Ag2CoSn (P6_3/mmc) by BLYP (remark: doubtful) -> magnetization M 0.00 μB per atom
CuPbAsO4 (P-1), +1.5% biaxial strain in the (001) plane, other dimensions held by EV93 -> calculated electronic band gap 2.14 eV
AlBAsSb (Pmm2), +0.5% biaxial strain in the (001) plane by GGA-PBEsol -> mean density of states in a window of roughly ±0.2 eV centred on E_F 0.073 states/eV per atom, energy relative to the unstrained structure 0.417 meV atom⁻¹, average in-plane normal stress (+ tensile, − compressive) 0.684 GPa
Ag2ZnSnS4 (I-42m), +1% biaxial strain in the (001) plane by r2SCAN meta-GGA -> cell volume per atom 23.1 Å³/atom
zinc-blende aluminum monophosphide (F-43m) by r²SCAN+D3(BJ)-ATM -> cell volume per atom 20.4 Å³/atom
Zr2NiSi2 (P4/mbm) by mBEEF -> ΔE_f -0.80 eV/atom
LaZn2InGe (Imm2) by PET-MAD-S 1.6 (machine-learned potential) (remark: without LO-TO splitting) -> highest phonon wavenumber at q = 0 (without LO–TO splitting) 225 cm-1
YNbSe4 (C2/c) by MACE-MPA-0 (machine-learned potential) -> ΔE_f -1.06 eV/atom
BeCuGaSe3 (Cm) by PBEsol+D3(BJ) -> ΔE_f -0.50 eV/atom
CaAl2C2 (P-3m1) by MACE-MPA-0 (machine-learned potential) -> c44 74.57 GPa, Voigt-Reuss-Hill Poisson ratio ν_VRH 0.225, longitudinal wave velocity of the polycrystalline aggregate 8.837 km s⁻¹, aggregate shear-wave velocity V_S 5.262 km s⁻¹, Debye temperature from elastic constants 736.2 K
GaNbO4 (I-4m2) by r2SCAN meta-GGA -> cell volume per atom 12.2 Å³/atom [experiment: GaNbO4 (C2): volume = 12.59 Å³/atom (diffraction)]
V2Ag3Au5 (Amm2) by r2SCAN meta-GGA (remark: doubtful: the cells may be in different spin or electronic states, so their differences needn't come from the stated change) -> mean density of states in a window of roughly ±0.4 eV centred on E_F 0.506 states/eV per atom, maximum phonon frequency at Γ (simulation cell) 225.3 cm-1
CsBiO2 (C2/c) by r²SCAN+D3(BJ) -> static dielectric constant 11.4
Ga3AlP2Sb2 (R3m) by r2SCAN meta-GGA -> lowest zone-centre optic mode frequency (negative when imaginary) 43.16 cm-1
Au8Sn (I4/mmm) by SOGGA -> ΔE_f -0.04 eV/atom
K2TlAsCl6 (R3) by MACE-MPA-0 (machine-learned potential) -> bulk modulus 12 GPa
Ag2Au (I4/mmm), +2% biaxial strain in the (001) plane by r2SCAN meta-GGA -> mean density of states in a window of roughly ±0.2 eV centred on E_F 0.258 states/eV per atom, average v_F 12.43 10⁵ m/s, energy relative to the unstrained structure 2.306 meV atom⁻¹, average in-plane normal stress (+ tensile, − compressive) 0.943 GPa
SnGe4 (R3m), -0.8% uniaxial strain along [0001] by GGA-PBEsol -> mean density of states in a window of roughly ±0.2 eV centred on E_F 0.052 states/eV per atom, energy relative to the unstrained structure 0.507 meV atom⁻¹, σ (uniaxial, tension positive) -0.895 GPa
Zr6Zn2AlIn3 (I4mm) by GGA-PBEsol -> cell volume per atom 19.7 Å³/atom
In2AlGa3P4Sb2 (Cm) by r2SCAN meta-GGA -> average bond length from Ga to its 4 closest atoms 2.498 angstrom, average bond length from Al to its 4 closest atoms 2.482 angstrom
RbAcS2 (P6_3/mmc) by r²SCAN+D4 -> ΔE_f -2.23 eV/atom
HfTiSe2Te2 (P3m1), +2% biaxial strain in the (0001) plane by r²SCAN-L -> mean density of states in a window of roughly ±0.2 eV centred on E_F 0.266 states/eV per atom
MgMo2Si2 (P4/mbm) by r2SCAN meta-GGA -> ΔE_f -0.35 eV/atom
cubic zirconium trialuminide, at 6 GPa by vdW-DF3-opt1 -> mean density of states in a window of roughly ±0.2 eV centred on E_F 0.438 states/eV per atom, average v_F 7.307 10⁵ m/s
Cu2InAlTe4 (I-42m) by GGA-PBEsol -> bulk modulus 55 GPa
TaVAl (Imma) by r2SCAN meta-GGA -> ΔE_f -0.25 eV/atom
HgInPTe (R3m), -1.5% biaxial strain in the (10-10) plane by DFT-LDA -> cell volume per atom 28.5 Å³/atom
InGa2AsP2 (I-4m2) by MS-B86bl -> ΔE_f -0.30 eV/atom
Cu2Sn (Fm-3m) by SCAN -> mean density of states in a window of roughly ±0.2 eV centred on E_F 0.373 states/eV per atom, average v_F 11.38 10⁵ m/s
AsPO2F6 (P-1) by HSE06+D3(BJ) -> calculated E_g (direct) 7.377 eV
La2Au4Zn2GaSn (C222) by HSE06 hybrid DFT -> mean density of states in a window of roughly ±0.4 eV centred on E_F 0.468 states/eV per atom, mixing enthalpy with respect to I-4m2 LaAu2ZnGa and I-4m2 LaAu2ZnSn -1.036 meV atom⁻¹
YAlN2 (C2/m) by GGA-PBEsol -> static dielectric constant 13.2